{"compound": "YNi5", "space_group": "P6/mmm, no. 191", "method": "r²SCAN", "ΔH_f [eV per atom]": -0.29, "lab value": "formation enthalpy -204.6 kJ/mol (298 K, experimental value quoted from Pasturel et al.)"}
{"compound": "SrNiAl2", "space_group": "Cmcm", "method": "r²SCAN", "ΔH_f [eV per atom]": -0.45}
{"compound": "Hf2Pd4Cu3", "space_group": "C2/m, no. 12", "method": "r²SCAN", "ΔH_f [eV per atom]": -0.53}
{"compound": "C16H15N3O5", "space_group": "P-1, no. 2", "method": "r²SCAN+rVV10", "ΔH_f [eV per atom]": -0.17}
{"compound": "Pd2SnTe", "space_group": "P21/c, no. 14", "method": "r²SCAN", "ΔH_f [eV per atom]": -0.45}
{"compound": "Ba2PoI2", "space_group": "P-3m1, no. 164", "method": "r²SCAN+rVV10", "ΔH_f [eV per atom]": -1.95}
{"compound": "MgGa2Bi", "space_group": "P4/mmm, no. 123", "method": "r²SCAN", "ΔH_f [eV per atom]": 0.06}
{"compound": "Zr4MnNi", "space_group": "I422, no. 97", "method": "r²SCAN", "ΔH_f [eV per atom]": -0.14}
{"compound": "C12H10CoN4O6V2", "space_group": "P-1, no. 2", "method": "r²SCAN+rVV10", "ΔH_f [eV per atom]": -0.57}
{"compound": "VFeCo4Ga2", "space_group": "R-3m, no. 166", "method": "r²SCAN", "ΔH_f [eV per atom]": -0.28}
{"compound": "Mg3Ag4Al2", "space_group": "C2/m, no. 12", "method": "r²SCAN", "ΔH_f [eV per atom]": -0.11}
{"compound": "CaInGaSn", "space_group": "Pmmm", "method": "r²SCAN", "ΔH_f [eV per atom]": -0.35}
{"compound": "Y8NiAg2", "space_group": "C2/m", "method": "r²SCAN", "ΔH_f [eV per atom]": -0.14}
{"compound": "Zr3Au2Ga4", "space_group": "C2/m, no. 12", "method": "r²SCAN", "ΔH_f [eV per atom]": -0.62}
{"compound": "Bi2SnF8", "space_group": "C2/m, no. 12", "method": "r²SCAN", "ΔH_f [eV per atom]": -2.48}
{"compound": "Cs3FeF6", "space_group": "Fm-3m, no. 225", "method": "r²SCAN+U", "ΔH_f [eV per atom]": -2.92}